Within SevenNet-0 (machine-learned potential), Fe3CoNi2 in P4/mmm, No. 123 (ε_biax = +2% in the (001) plane) is found to have an energy relative to the unstrained structure of 3.896 meV atom⁻¹ and an average in-plane stress (σ_xx + σ_yy)/2 (tensile > 0) of 2.524 GPa.
Within DFT (PBE), LaGa2BO6 in R32, No. 155 is found to have a volume per atom of 11.2 Å^3/atom.
When LiBiF6 (R-3) is measured, the volume is 13.55 Å³/atom (diffraction). Within PET-OMat-S (machine-learned potential), LiBiF6 in R-3 is found to have a volume per atom of 15.0 Å^3/atom.
Within DFT (PBEsol), TaWSi4 in Cmmm, No. 65 (under uniaxial strain of -2.25% in the [001] direction, other dimensions fixed) is found to have a ⟨d_NN⟩ of 2.595 Å, a shortest center-to-vertex distance in the Si coordination polyhedron of 2.592 Å and a maximum distance from Si to its first-shell neighbors of 2.669 Å.
Within DFT (PBEsol), CoNiGe in P3m1, No. 156 is found to have an a-axis lattice constant of 3.954 Å, a unit-cell edge length c of 4.981 Å, a mass density of 9.371 g cm⁻³ and a ⟨d_NN⟩ of 2.355 Å.
Within SevenNet-l3i5+D3(BJ) (machine-learned potential), ordered Mg0.5Cd0.5Te in I-42d, No. 122 is found to have a bulk modulus B_0 of 39 GPa.
Within DFT (PBE), a sheet of MoVS4 is found to have a ⟨d_NN⟩ of 2.369 Å, a height difference Δz between the highest and lowest atoms of 3.054 Å, an a-axis lattice constant of 3.184 Å, a cell parameter along the b axis of 5.529 Å and a S-site bond length averaged over the 3 nearest neighbours of 2.382 Å.
VSnS4 in P3m1 (-2.25% biaxial strain in the (0001) plane, other dimensions held) was studied in PBE+D3(BJ), where its net magnetic moment μ equals 0.17 μB/atom.
Within PBE+D3(BJ), MgSn3O4 in Cm, No. 8 (remark: doubtful) is found to have an a-axis lattice constant of 5.165 Å.
Within HSE06@PBE, ordered W0.5Mo0.5Se0.5S0.5Te in P3m1, No. 156 is found to have a computed smallest direct gap of 1.262 eV.
YAlO3 in Imma, No. 74 (ε_biax = -1% in the (001) plane) was studied in GLLB-SC, where its electron effective mass equals 0.83 m0.
Within EAM (force field), Fe2Co2PtAu3 in P4mm, No. 99 is found to have a Hill shear modulus of 50.56 GPa, a polycrystalline Young's modulus (Hill) of 139.1 GPa, a C11 of 252.7 GPa, a C12 of 148.1 GPa, a C13 of 172.5 GPa and a C33 of 195.4 GPa.
Within HSE06 hybrid DFT, a freestanding sheet of ZrSe2 (using the PtSe2 cell parameters) is found to have a computed smallest direct gap of 1.832 eV.
GaAlO3 in R32, No. 155 (ε_biax = -1% in the (0001) plane) was studied in DFT (PBEsol), where its strain perpendicular to the (0001) plane equals 0.652 %.
Within DFT (PBEsol), SiCO4 in P2, No. 3 is found to have a frequency of the lowest Γ-point optical mode (negative values denote imaginary frequencies) of 93.16 cm-1.
ordered InAs0.25Sb0.75 in P-43m, No. 215 was studied in PET-OMat-S (machine-learned potential), where its Hill shear modulus equals 18.82 GPa, its polycrystalline Young's modulus (Hill) equals 48.33 GPa, its C11 equals 52.97 GPa, its C12 equals 29.39 GPa and its C44 equals 25.75 GPa.
Within DFT (PBE), BaCoSnTe4 in I-4, No. 82 (remark: doubtful) is found to have an average DOS within approximately ±0.2 eV of the Fermi level of 0.102 states/eV per atom and a spin polarization around the Fermi energy of -50.18 %.
Within MACE-MPA-0 (machine-learned potential), MgCaZnO3 in P3m1, No. 156 (remark: without LO-TO splitting) is found to have a maximum zone-center phonon frequency (no LO-TO splitting) of 547 cm-1.
SrPdCdGa2 in P4/nmm, No. 129 was studied in rev-vdW-DF2 (remark: doubtful: it includes the strain energy of another functional's geometry), where its formation energy from the elements equals -0.55 eV atom⁻¹.
Al2S2Se in P-3m1, No. 164 was studied in PBE+D3(BJ), where its volume per atom equals 22.0 Å^3/atom.
Within DFT-LDA, YAl3N4 in P3m1 (on the lattice of ScAl3N4) is found to have a computed band gap E_g of 2.41 eV.
Within CHGNet 0.3.0+D3(BJ) (machine-learned potential), ordered In0.75Al0.25As in R3m, No. 160 is found to have a volume per atom of 26.7 Å^3/atom.
Measurements on BP (F-43m) find a smallest direct gap of 4.25 eV (film, photo- and electroreflectance). BP in P63/mmc, No. 194 was studied in HSE06 hybrid DFT, where its computed smallest direct gap equals 0.531 eV.
Within DFT (PBEsol), rutile NbO2 in P42/mnm is found to have an average DOS within approximately ±0.2 eV of the Fermi level of 0.497 states/eV per atom.